Task: estimate the revPBE result for In3Na5O4 (indium sodium oxide) (space group Pmm2) (+1% [010] uniaxial strain).
Answer: calculated Eg 0.0 eV

Task: estimate the DFT (PBE) result for ordered AlAs0.5Sb0.5 (space group P-4m2).
Answer: bulk modulus K 57 GPa

When unstrained FeP (Pnma) is measured, the ordered moment is 0.46 μB (for Fe, 4.2 K, Fe I site).
Task: estimate the vdW-DF-C09 result for MnP-type FeP (space group Pnma) (+3% biaxial strain in the (010) plane).
Answer: maximum local spin moment 0.599 Bohr magnetons

Task: estimate the GW (G₀W₀@PBEsol) result for zinc-blende GeC (space group F-43m) (-1.5% isotropic strain within the (110) plane).
Answer: calculated Eg 2.1 eV

Task: estimate the DFT (PBE) result for NaGe2N3 (space group Cmc2_1) (-2.25% strain along the [010] axis, no transverse cell relaxation).
Answer: E(ε) − E(0) 4.801 meV/atom and axial stress under uniaxial loading (tensile positive) -5.505 GPa

Task: estimate the PET-MAD-S 1.6 (machine-learned potential) result for ordered Mg0.25Zn0.75Te (space group I-42m) (+1.6% [110] uniaxial strain).
Answer: atomic volume 30 Å^3/atom

Task: estimate the WC result for AuInSn2 intermetallic (space group P-3m1) (remark: without LO-TO splitting).
Answer: highest phonon wavenumber at q = 0 (without LO–TO splitting) 140 cm⁻¹

Task: estimate the DFT (PBEsol) result for Cd4S3Te (space group P3m1).
Answer: VRH shear modulus G 15.27 GPa, Young's modulus (Voigt–Reuss–Hill average) 41.88 GPa, elastic constant C11 76.40 GPa, elastic constant C12 46.58 GPa, elastic constant C13 39.28 GPa and elastic constant C33 86.21 GPa

Q: What does DFT (PBE) give for Mg4CuSe5 (magnesium copper selenide) (space group I4/mmm)?
A: The atomic volume is 21 Å^3/atom.

Q: What does PBE+U give for Ag3Ti3CrO8 (space group R-3m)?
A: The calculated band gap on the k-point mesh, which may exceed the true gap (0 if below 0.1 eV) is 0.16 eV.

Experiment gives AgInTe2 (I-42d) a highest zone-centre phonon of 168 cm⁻¹ (far-infrared reflectivity).
Task: estimate the DFT (PBE) result for AgInTe2 (silver indium telluride) (space group P-4m2) (remark: without LO-TO splitting).
Answer: highest phonon wavenumber at q = 0 (without LO–TO splitting) 165 cm⁻¹

Q: What does SCAN give for CuIn intermetallic (space group Pm-3m)?
A: The formation enthalpy is 0.1 eV/atom.

Task: estimate the PBE+D3(BJ) result for BeGeS3 (space group R3m) (-1.6% isotropic strain within the (0001) plane).
Answer: atomic volume 18 Å^3/atom

Task: estimate the DFT (r2SCAN) result for Sn2CTe6 (space group C222) (at 1 gigapascals).
Answer: atomic volume 42 Å^3/atom

Task: estimate the DFT (PBEsol) result for Sr2Zr2P3Cl3 (space group Amm2) (remark: doubtful).
Answer: density of electronic states g(E) within roughly 0.2 eV on either side of the Fermi level 0.109 states/eV per atom

Task: estimate the PET-OMat-S (machine-learned potential) result for Ba3GeO5 (space group I4/mcm) (+1.5% (001) biaxial strain, out-of-plane dimension fixed).
Answer: E(ε) − E(0) 3.474 meV/atom and average in-plane stress (σxx + σyy)/2 (tensile > 0) 1.993 GPa

Q: What does SevenNet-l3i5 (machine-learned potential) give for MgScCH (space group P4/mmm)?
A: The elastic constant C44 is 81.23 GPa.

Q: What does WC give for WMnB8 (tungsten manganese boride) (space group P2/m) (constrained to the CrMnB8 lattice)?
A: The density of electronic states g(E) within roughly 0.2 eV on either side of the Fermi level is 0.173 states/eV per atom, the spin polarization P close to the Fermi level is 19.33 % and the maximum local spin moment is 0.553 Bohr magnetons.

Q: What does DFT (r2SCAN) give for Ag3Cu3Sn2 intermetallic (space group Pm) (+1% [001] uniaxial strain)?
A: The a is 4.845 Å, the unit cell dimension b is 4.523 Å, the lattice parameter c is 6.047 Å, the theoretical density is 9.420 g/cm³, the ⟨dNN⟩ is 2.733 Å and the minimum distance from Sn to its nearest neighbors is 2.693 Å.

Q: What does hybrid DFT (HSE06) give for Cr2PBr2I (space group Pmm2)?
A: The maximum local spin moment is 3.511 Bohr magnetons.

As measured, GaAs (F-43m) has a band gap of 1.43 eV (sphalerite, at Γ).
Q: What does GW (G₀W₀@PBE) give for zinc-blende GaAs (space group F-43m)?
A: The calculated Eg is 1.2 eV.

Q: What does DFT (PBEsol) give for LaLuAl2O6 (lanthanum lutetium aluminum oxide) (space group I-42m)?
A: The formation enthalpy is -3.4 eV/atom.

Task: estimate the DFT (PBE) result for InBN2 (space group P-4m2).
Answer: calculated minimum direct band gap 0.683 eV

Q: What does DFT (PBEsol) give for Mg3Cd2Zn3Se8 (magnesium cadmium zinc selenide) (space group Cmm2)?
A: The calculated minimum direct band gap is 1.419 eV.